According to MACE-MPA-0+D3(BJ) (machine-learned potential), rhombohedral Ga1 In1 S1 Se1 (R3m) has a C44 of 8.30 GPa and a Poisson's ratio from the Hill-averaged bulk and shear moduli of 0.240.

According to r²SCAN, HfMoN (Pmn21) has an electronic density of states at the Fermi level N(EF) of 0.513 states/eV per atom.

According to LDA, cubic Ca1 Hf1 Nb1 O6 Rb1 (F-43m) has a calculated bandgap energy of 2.44 eV.

At the r²SCAN level, trigonal ordered Si0.5Ge0.25Sn0.25 (P3m1) (biaxially strained by +2% in the (0001) plane) (remark: without LO-TO splitting) shows a highest Γ-point phonon frequency of 378 cm^-1.

At the r²SCAN level, rhombohedral Ga1 Li2 Mn3 O8 (R-3m) ([11-20], [0001] shear strain component = +1.5%) shows an average nearest-neighbour interatomic distance of 1.920 angstrom, a shortest O–X distance (X in the first shell) of 1.908 angstrom and a longest center-to-vertex distance in the O coordination polyhedron of 2.014 angstrom.

According to HSE06@PBE, orthorhombic Br1 In1 (Cmcm) (at p = 3 GPa) has a calculated smallest direct gap of 1.403 eV. As measured, Br1 In1 (Cmcm) at ambient pressure has a smallest direct gap of 2.33 eV (2 K, polarised reflection).

According to rVV10, rhombohedral Ge1 S8 Sb4 Sn1 (R-3m) has a heat of formation of -0.40 eV atom⁻¹.

At the vdW-DF-cx level, AgBiS2 (R-3m) (on the lattice of AgBiSe2) shows a calculated bandgap energy of 0.39 eV. Experimentally, unstrained AgBiS2 (alloy, Fm-3m) has a band gap of 0.98 eV (295 K, UV-Vis-NIR absorption).

At the r²SCAN level, trigonal Mo2 S7 Se1 W2 (P3m1) shows a calculated bandgap energy of 0.85 eV.

At the r²SCAN level, Ta2NbW2C5 (C2/m) (+0.75% uniaxial strain along [001]) shows a volume per atom of 10.9 A^3/atom.

According to PET-OMat-S (machine-learned potential), rhombohedral Al5 Cu5 Ru2 (R3) (biaxially strained by -1% in the (0001) plane) has a volume per atom of 13.4 A^3/atom.

At the r²SCAN level, rock-salt GeC shows a DOS within ~0.2 eV of EF of 0.394 states/eV per atom, a Fermi velocity averaged over the Fermi surface of 7.134 10⁵ m/s and a total-energy difference E − E_P63mc of 925.7 meV atom⁻¹.

According to revTPSS, AgTaO3 (R-3c) has a volume per atom of 12.2 A^3/atom. Experiment gives AgTaO3 (R3c) a volume of 12.10 Å³/atom (diffraction).

At the LDA level, cubic In2 Li1 Ru1 (Fm-3m) (biaxially strained by +1.5% in the (110) plane) shows a DOS within ~0.2 eV of EF of 0.488 states/eV per atom, a Fermi velocity averaged over the Fermi surface of 6.491 10⁵ m/s, a strain energy of 4.703 meV atom⁻¹ and an average in-plane stress (σxx + σyy)/2 (tensile > 0) of 3.090 GPa.

At the MEAM (force field) level, wurtzite AlN (P6_3mc) ((11-20) plane strained biaxially by +2.4%, remaining dimensions unchanged) shows a strain energy of 18.43 meV atom⁻¹ and an average in-plane stress (σxx + σyy)/2 (tensile > 0) of 11.17 GPa.

At the rev-vdW-DF2 level, monoclinic Cd1 Pb1 Te2 (Cm) (remark: doubtful) shows a DOS within ~0.2 eV of EF of 0.215 states/eV per atom.